First-principles data

## Ti2N2O in Cmc21, F(O), 1 in 6
PBEsol+U results
computed largest energy gap near the Fermi level: 2.183 eV
computed E_LUMO − E_HOMO: 0.000 eV

## SnGe2N4 in Imma
r2SCANh results
computed largest energy gap near the Fermi level: 1.867 eV
computed E_LUMO − E_HOMO: 1.867 eV

## ordered ZnSe0.5Te0.5 in R3m, Te(Se)^×, 28-atom cell
PBE0@PBE results
computed largest energy gap near the Fermi level: 2.423 eV
computed E_LUMO − E_HOMO: 2.423 eV
experiment: undoped ZnSe0.5Te0.5 (alloy, F-43m): band gap 2.3 eV

## PbF2 in Immm, O substituting for F, under +1.6% of biaxial strain in the (110) plane, 6.25% O
HSE06@PBE results
computed largest energy gap near the Fermi level: 3.396 eV
computed E_LUMO − E_HOMO: 0.781 eV
total spin moment ms of the cell: 1 μB
maximum site-projected spin moment: 0.291 μB
experiment: undoped PbF2 (Fm-3m): band gap 5.84 eV (298 K, reflectance)

## MgZn3O4 in P3m1, neutral Mg interstitial, 32-atom cell
HSE06@PBE results
remark: doubtful: the cell, or its vacuum, may be too small for this result
computed largest energy gap near the Fermi level: 2.036 eV
computed E_LUMO − E_HOMO: 2.036 eV
experiment: MgZn3O4 (alloy, P63mc): band gap 3.83 eV (film, optical absorption)

## CdAl2S4 in I41/amd, Cl(S), 1 in 16
GGA-PBEsol results
computed largest energy gap near the Fermi level: 1.970 eV
computed E_LUMO − E_HOMO: 0.000 eV
experiment: undoped CdAl2S4 (tetragonal, I-4): band gap 4.2 eV (approximate)

## BN in P-6m2, Si(N) (site 1 of 2), 1 in 24
HSE06@PBE results
computed largest energy gap near the Fermi level: 1.921 eV
computed E_LUMO − E_HOMO: 1.543 eV
total spin moment ms of the cell: 1 μB
maximum site-projected spin moment: 0.221 μB
experiment: undoped BN (P-6m2): optical gap 6.04 eV (deep-UV cryogenic micro-photoluminescence of the exciton)

## GeSiO4 in Cmmm, neutral O interstitial, under +2% of biaxial strain in the (001) plane ({001} on the underlying tetragonal axes), 24-atom cell
GGA-PBE results
computed largest energy gap near the Fermi level: 2.768 eV
computed E_LUMO − E_HOMO: 2.768 eV

## Li2MnO2 in P-3m1, N substituting for O, 16.7% N
GGA-PBEsol results
computed largest energy gap near the Fermi level: 0.403 eV
computed E_LUMO − E_HOMO: 0.000 eV

## ordered Si0.5Ge0.5 in Pm
HSE06@PBE results
computed largest energy gap near the Fermi level: 0.875 eV
computed E_LUMO − E_HOMO: 0.875 eV
experiment: Si0.5Ge0.5 (alloy, amorphous): optical gap 1.43 eV (film, hydrogenated a-Si,Ge:H, about 50 at.% Ge, magnetron sputtered, Tauc plot)

## MgCdHgTe3 in Imm2, V(Te)^× (next to 2 Cd and 2 Mg), 30-atom cell
r2SCAN meta-GGA results
computed largest energy gap near the Fermi level: 1.279 eV
computed E_LUMO − E_HOMO: 1.279 eV

## CaPbTi2O6 in Pmm2, V(O)^× (site 1 of 4), 30-atom cell
GGA-PBEsol results
computed largest energy gap near the Fermi level: 2.376 eV
computed E_LUMO − E_HOMO: 0.000 eV

## Mg2ZnCd3O6 in Cm
optB88-vdW results
computed largest energy gap near the Fermi level: 0.513 eV
computed E_LUMO − E_HOMO: 0.513 eV

## InGaN2 in P3m1, neutral N vacancy (next to 1 Ga and 3 In), under +1% of biaxial strain in the (0001) plane (on the ordered crystal's own axes), 36-atom cell
DFT-LDA results
computed largest energy gap near the Fermi level: 1.242 eV
computed E_LUMO − E_HOMO: 0.000 eV
experiment: In0.5Ga0.5N (alloy, wurtzite, P63mc): band gap 1.75 eV (film, 295 K, optical absorption)

## Mg7S6Se in Imm2, Sb(S) (site 2 of 3), 8.33% Sb
PBEsol0 results
computed largest energy gap near the Fermi level: 1.635 eV
computed E_LUMO − E_HOMO: 0.000 eV

## In3GaN4 in P3m1, neutral Ga vacancy, 32-atom cell
PBE0 results
computed largest energy gap near the Fermi level: 1.716 eV
computed E_LUMO − E_HOMO: 1.716 eV
total spin moment ms of the cell: 3 μB
maximum site-projected spin moment: 0.587 μB